Compound	Symmetry	Method	Remark	Highest-frequency Γ mode without LO–TO splitting [cm^-1]	expt.
Cr1 S3 V1	#11	r²SCAN	without LO-TO splitting	417	-
Hg1 La1 O8 Tc2	#164	r²SCAN+rVV10	has imaginary modes; without LO-TO splitting	956	-
Ag2 As1 P1 S4	#1	r²SCAN+rVV10	without LO-TO splitting	489	-
Mo1 O6 Ti1 Zr1	#7	r²SCAN+U	without LO-TO splitting	784	-
spinel NiCo2S4	-	r²SCAN	without LO-TO splitting	415	NiCo2S4 (Fd-3m): highest zone-centre phonon 373 cm⁻¹ (nanostructure, Raman in argon)
Au2 Mn1	#139	r²SCAN	without LO-TO splitting	177	-
β-CrPO4	-	PBEsol+U	without LO-TO splitting	1176	-
Sr2CaTeO6	P21/c	r²SCAN	without LO-TO splitting	732	-
K2 O15 Si6 Ti1	#2	r²SCAN	without LO-TO splitting	1162	-
Ba2RuO5	I4mm	r²SCAN	without LO-TO splitting	930	-
O12 S3 Sc2	#167	r²SCAN	has imaginary modes; without LO-TO splitting	1283	-
Si1 Te1 Zr1	#129	r²SCAN+rVV10	without LO-TO splitting	336	-
Ba1 Cu1 P1	#187	r²SCAN	without LO-TO splitting	234	-
monazite-type CaSO4	-	r²SCAN	without LO-TO splitting	1181	CaSO4 (Cmcm): highest zone-centre phonon 1160 cm⁻¹ (Raman)
Se4 Sn1 Y2	#12	r²SCAN+rVV10	without LO-TO splitting	210	-
As2 Te5	#12	r²SCAN+rVV10	without LO-TO splitting	207	-